## BaNi4O8 (R-3m)
PBEsol results
average volume per atom: 13.2 Å^3/atom

## barium strontium copper oxide (BaSrCu3O5) (C2/m, monoclinic), C2/m ordered phase, 100% dissimilar pairs
SevenNet-l3i5 (machine-learned potential) results
average volume per atom: 14.6 Å^3/atom

## C4H11NO2Se (Pmn21, orthorhombic)
SevenNet-0+D3(BJ) (machine-learned potential) results
average volume per atom: 9.0 Å^3/atom

## cadmium cyanamide (R-3m, rhombohedral)
r2SCAN results
average volume per atom: 13.3 Å^3/atom
measured: volume 13.10 Å³/atom (diffraction)

## Rh2I5Br (Cm, monoclinic)
rev-vdW-DF2 results
average volume per atom: 32.7 Å^3/atom

## Rh-Co-Al compound RhCo3Al4 (P4/mmm, tetragonal), +1.5% uniaxial deformation along [001]
MACE-MPA-0 (machine-learned potential) results
average volume per atom: 12.2 Å^3/atom

## thallium vanadium chromium oxide (Tl3V2CrO6) (C2/m, monoclinic)
PBE+U results
average volume per atom: 15.6 Å^3/atom

## AgBiSiSe4 (C2), I-4 order
PBEsol results
average volume per atom: 26.4 Å^3/atom

## Sr-Zn-Sn compound SrZn4Sn (F-43m, cubic)
PBEsol results
average volume per atom: 19.9 Å^3/atom

## CuIn3As2S2 (P-4m2)
BEEF-vdW results
average volume per atom: 26.1 Å^3/atom

## chromium gold selenide (Cr2AuSe4) (Fd-3m, cubic)
PBEsol results
average volume per atom: 20.5 Å^3/atom

## Y3AgPd2Si2Ge (Amm2, orthorhombic), +2% uniaxial deformation along [100]
PBEsol results
average volume per atom: 18.8 Å^3/atom